DFT results

TiZrSe3Te (P3m1), Ga_{Ti}, 1 in 4
functional: r²SCAN+D3(BJ)
mean density of states in a window of roughly ±0.4 eV centred on EF: 0.199 states/eV per atom

InTi4N (P21/m)
functional: r²SCAN+rVV10+SOC
mean density of states in a window of roughly ±0.4 eV centred on EF: 0.832 states/eV per atom

La2S3 (R-3c)
functional: DFT-r2SCAN
E_form: -2.5 eV per atom
measured: La2.667S4 (alloy, I-43d): formation enthalpy = -1573 kJ/mol (experimental value quoted from earlier thermochemical work)

Ir2FeInO7 (Imma)
functional: PET-OMat-S (machine-learned potential)
remark: not the ground state
cell volume per atom: 12 Å3/atom

ScClI2 (C2/m), freestanding sheet, 1 layer
functional: HSE06+D3
theoretical E_gap: 3.5 eV

AuCu3-type Pd3Y (111), 11.7 Å film
functional: r²SCAN+SOC
surface energy per unit area: 1.5 J m⁻²

Fe2N (P-31m), Al_{Fe}, 16.7% Al
functional: SCAN
mean density of states in a window of roughly ±0.4 eV centred on EF: 0.729 states/eV per atom
spin polarisation of the electronic states near the Fermi level: -22.51 %
net μ_spin per cell: 10.58 μ_B
maximum local spin moment: 2.256 μ_B

La6AgGa (I4/mmm), (100) surface, 13.3 Å film
functional: DFT (LDA)
workfunction: 3.2 eV